Simulation summary

[HSE] cobalt silicide Co3Si (P63/mmc, #194), -1.2% uniaxial strain along [0001]: atomic volume = 9.9 Å^3/atom
[MS0] CsRbH2I4 (I422): electron band mass = 0.71 mₑ
[GGA-PBEsol] chalcopyrite magnesium germanium diphosphide, +0.8% uniaxial strain along [001]: ε(0) = 12.1
[SCAN+rVV10] ordered Hg0.75Zn0.25Te (Pm, #6): computed bandgap energy = 0.00 eV
[HSE] Zr-Au-In compound ZrAuIn (F-43m, #216): computed Eg^dir = 0.901 eV
[PET-OMAD-S (machine-learned potential)] tantalum titanium nitride TaTiN2 (Pmc21, #26): atomic volume = 12.4 Å^3/atom
[PET-OMat-S (machine-learned potential)] La-Cu compound LaCu4 (I4/mmm, #139): atomic volume = 17.0 Å^3/atom; vs experiment: LaCu4 (I-4m2): volume = 16.92 Å³/atom (diffraction)
[r²SCAN] chalcopyrite AGS, -1.5% biaxial strain in the (110) plane: strain energy per atom = 3.194 meV per atom, avg. in-plane stress (+ = tension) = -1.584 GPa
[GGA-PBEsol] HfRe (Pm-3m): density of electronic states g(E) within roughly 0.2 eV on either side of the Fermi level = 0.701 states/eV per atom, average Fermi velocity = 7.002 10⁵ m/s, VRH shear modulus G = 86.76 GPa, aggregate Young's modulus Y (VRH) = 230.3 GPa, elastic stiffness c11 = 346.6 GPa, elastic stiffness c12 = 160.0 GPa
[vdW-DF3-opt2] titanium disulphide (TiS2) (P42/mnm, #136): atomic volume = 19.3 Å^3/atom; vs experiment: TiS2 (C2/m): volume = 39.12 Å³/atom (diffraction)
[GGA-PBEsol] Ba2Ag2SeTeF2 (P4mm): directional harmonic mean hole mass ⟨1/mh*⟩⁻¹ = 0.492 mₑ, VRH shear modulus G = 22.73 GPa, aggregate Young's modulus Y (VRH) = 59.52 GPa, elastic stiffness c11 = 97.85 GPa, elastic stiffness c12 = 29.07 GPa
[HSE] sodium calcium lutetium hydride NaCaLuH6 (P-6, #174), at 5 GPa (remark: without LO-TO splitting): highest phonon wavenumber at q = 0 (without LO–TO splitting) = 1329 cm⁻¹